- rock-salt LiCl: LDA (remark: without LO-TO splitting) highest optical phonon frequency at Γ 230 cm^-1; vs experimental value: LiCl (Fm-3m): highest zone-centre phonon = 201 cm⁻¹ (film, far-infrared transmission)
- C, two-dimensional crystal, uniaxial strain of +1% in the sheet plane, transverse to the shortest primitive vector: PET-OMAD-S (machine-learned potential) (remark: without LO-TO splitting) highest optical phonon frequency at Γ 1559 cm^-1
- Ge$_{2}$O$_{3}$ [No. 63]: LDA (remark: without LO-TO splitting) highest optical phonon frequency at Γ 669 cm^-1
- Ca$_{2}$TiSnO$_{6}$ [No. 87]: rigid-ion Morse (force field) (remark: without LO-TO splitting) highest optical phonon frequency at Γ 889 cm^-1
- TaN [No. 194]: PBEsol (remark: without LO-TO splitting) highest optical phonon frequency at Γ 679 cm^-1
- TiSiC$_{2}$ [No. 186], biaxially strained by +2% in the (0001) plane: PET-OMAD-S (machine-learned potential) (remark: without LO-TO splitting) highest optical phonon frequency at Γ 768 cm^-1
- SiCl$_{3}$ [No. 12], [010]–[100] shear strain: +4.5%: MACE-MPA-0+D3(BJ) (machine-learned potential) (remark: without LO-TO splitting) highest optical phonon frequency at Γ 602 cm^-1
- TiSe2, sheet, -1% biaxial strain in its plane: PBE (remark: without LO-TO splitting) highest optical phonon frequency at Γ 303 cm^-1